Calculated properties

1. C₅TaZr₄ (I4/m): LDA (remark: doubtful: it includes the strain energy of another functional's geometry) formation energy -0.89 eV per atom
2. Pt₃Sb₄Sr₂Zr (P4̄m2), +2.4% equibiaxial strain in (001), other strain components zero: r2SCAN mean distance to the nearest neighbour 2.927 Å, shortest distance from Pt to its first shell of neighbours 2.721 Å, longest distance from Pt to its first shell of neighbours 2.868 Å
3. BMnPb (P2₁/m), spin spiral with a rotation angle of 90°: LDA magnetic moment 0.00 μB per atom
4. AuPd₅ (P4/mmm): r2SCAN density of states within about 0.2 eV of the Fermi level 1.705 states/eV per atom
5. Ba₂Ca₂LiZn (Amm2): PET-OMat-S (machine-learned potential) (remark: without LO-TO splitting) highest zone-center phonon 302 cm⁻¹
6. C₂H₆Cd (P2₁/c), [010], [100] shear strain component = +4.5%: rVV10 energy relative to the unstrained cell 0.328 meV/atom, shear stress 0.207 GPa
7. ordered MgGa₀.₅Al₁.₅O₄ (R3m), biaxial ε∥ = +2.4%, (101̄0) plane: vdW-DF3-opt2 calculated band gap 3.10 eV
8. C6H6O4 (P21), at 1 GPa: r2SCAN+D3(BJ)-ATM volume 8.7 Å³ per atom; vs observed: C6H6O4 (P21) at ambient pressure: volume = 9.73 Å³/atom (173 K, diffraction)